Calculations on trigonal Ge3Si5 (P3m1, trigonal) (-0.5% biaxial strain in the (0001) plane) with HSE06 hybrid DFT yield a calculated E_g of 1.0 eV. With SevenNet-0 (machine-learned potential), we obtain for cubic potassium cadmium fluoride a cell volume per atom of 18 Å^3/atom. As measured, KCdF3 (Pnma) has a volume of 16.13 Å³/atom (diffraction). Calculations on a nanosheet of WSSe (-1% biaxial strain in its plane) with DFT (PBE) (remark: doubtful) yield an ionisation energy of 5.8 eV. Calculations on orthorhombic B4NAs3 (Pmm2, orthorhombic) with PET-MAD-S 1.6+D3(BJ) (machine-learned potential) yield a cell volume per atom of 11 Å^3/atom. Calculations on Mo2Co21C6 (Fm-3m) with DFT (PBE) yield a maximum site-projected spin moment of 1.640 μ_B. With HSE06@PBE, we obtain for SnSi11 (C2) (on the lattice of GeSi11) a calculated E_g of 1.0 eV. Calculations on orthorhombic Al3TaO7 (Cmmm, orthorhombic) with DFT (PBEsol) yield a m_h* (harmonic average over directions) of 0.930 m_0. With HSE06@PBE, we obtain for a nanosheet of InCl (indium(I) chloride) a calculated E_g of 3.5 eV. Calculations on tetragonal PbAl2ZrO6 (I-42m, tetragonal) with DFT-LDA yield a heat of formation of -2.9 eV/atom. Calculations on monoclinic HfZrO4 (HZO) (Pc, monoclinic) (+1.5% biaxial strain in the (100) plane) with DFT (PBE) yield a longest O–X distance (X = first-shell neighbor) of 2.339 Å and an out-of-plane strain ε_⊥ for the (100) orientation of -1.083 %. With DFT (PBE), we obtain for TiCoNiSi6 (Imm2) a calculated E_g of 0.0 eV. With MACE-MPA-0 (machine-learned potential), we obtain for tetragonal SrCaTi2O6 (P4mm, tetragonal) (+2.4% biaxial strain in the (001) plane) a strain energy per atom of 11.75 meV/atom and an average in-plane normal stress (+ tensile, − compressive) of 6.476 GPa. With r2SCAN meta-GGA, we obtain for RuCo2NiSi8 (R3m) (at 5 GPa) an electronic density of states near the Fermi level (within about 0.4 eV) of 0.281 states/eV per atom. Calculations on cubic Nb2Cd3Sb4 (P-43m, cubic) with MACE-MPA-0 (machine-learned potential) yield a v_L (polycrystal) of 3.549 km s⁻¹, a polycrystalline shear wave velocity of 1.592 km s⁻¹ and a Debye temperature from elastic constants of 171.9 K. With rev-vdW-DF2, we obtain for orthorhombic Sn2PI (Pmc2_1, orthorhombic) (-2.25% biaxial strain in the (100) plane) a cell volume per atom of 30 Å^3/atom. Calculations on hexagonal LuFe6Ge3Si3 (P-6m2, hexagonal) with SevenNet-l3i5 (machine-learned potential) yield a heat of formation of -0.4 eV/atom.